Computed values

SnGeBi4Te8, Sb substituting for Bi (site 1 of 2) in a sheet, 25% Sb; HSE06; ionization potential (IP): 5.2 eV
CdRb2O2 in Pbcn, orthorhombic, (001) slab, t_film = 9.4 Å; r2SCAN; ionization potential (IP): 3.3 eV
AlP3, (10-11) slab, ~10 Å thick; BEEF-vdW; ionization potential (IP): 4.9 eV
HgCaO2 in R-3m, rhombohedral, (11-20) slab, t_film = 3.6 Å; HSE06; ionization potential (IP): 6.6 eV
ordered In0.875Ga0.125Se in Cm, monoclinic, isolated sheet, 2-layer stack; HSE06+D3(BJ) (remark: doubtful); ionization potential (IP): 6.0 eV
LiKS in P63/mmc, hexagonal, (11-20) slab, t_film = 6.2 Å; r2SCAN; ionization potential (IP): 4.4 eV
AgYCaS3 in P21/m, monoclinic, (100) slab, t_film = 14.6 Å; LDA; ionization potential (IP): 5.6 eV
KCs2I3 in P-3m1, trigonal, (11-20) slab, t_film = 5.2 Å; EV93; ionization potential (IP): 5.1 eV
SnS in I4/m, tetragonal, (100) slab, t_film = 5.5 Å; MS0; ionization potential (IP): 5.1 eV [observed: SnS (orthorhombic (GeS-type, Pnma)): ionisation energy = 4.87 eV ((100) face, XPS secondary cut-off)]
AlBaSiF in P4/nmm, tetragonal, (100) slab, t_film = 4.2 Å; r2SCAN; ionization potential (IP): 3.8 eV
AuSrP in P213, cubic, (001) slab, t_film = 9.8 Å; r2SCAN+SOC; ionization potential (IP): 3.8 eV
NiNaO2 in P21/c, monoclinic, (010) slab, t_film = 13.5 Å; HSE06; ionization potential (IP): 5.0 eV
YSr2SbO6 in P21/c, monoclinic, (010) slab, t_film = 5.9 Å; r2SCAN+SOC; ionization potential (IP): 5.1 eV
TlPbBr3 in Cmcm, (100) surface, 8.7 Å film; LDA; ionization potential (IP): 6.3 eV
HfZr3Se8 in R-3m, sheet, 3 layers; HISS+SOC; ionization potential (IP): 6.3 eV
UO3 in P212121, orthorhombic, (100) slab, t_film = 5.2 Å; PBEsol; ionization potential (IP): 7.8 eV
Co3La3Sb in P63/m, hexagonal, (0001) slab, t_film = 4.2 Å; HSE06 (remark: doubtful); ionization potential (IP): 2.8 eV
VTeSe4 in C2/m, monoclinic, isolated sheet, 2-layer stack; HSEsol; ionization potential (IP): 5.8 eV
chalcopyrite CuBSe2 in I-42d, tetragonal, (110) slab, t_film = 7.4 Å; r2SCAN; ionization potential (IP): 5.2 eV
P2S3 in Pmn21, sheet, 3 layers; HSE12s; ionization potential (IP): 6.7 eV
Zr3TiS8 in R-3m, sheet, 2 layers; r2SCAN+rVV10; ionization potential (IP): 6.6 eV
In2Ga2Se3Te in Pm, sheet, 3 layers; rVV10 (remark: doubtful); ionization potential (IP): 5.6 eV
Sn4PbSe5 in C2/m, monoclinic, (100) slab, t_film = 18.3 Å; LAK (remark: doubtful: the cells may differ in a second way, such as a distortion that only some of them made, so their differences needn't come from the stated change); ionization potential (IP): 4.5 eV
alpha-V2O5 in Pmmn, (100) surface, 3.5 Å film; vdW-DF3-opt2; ionization potential (IP): 7.9 eV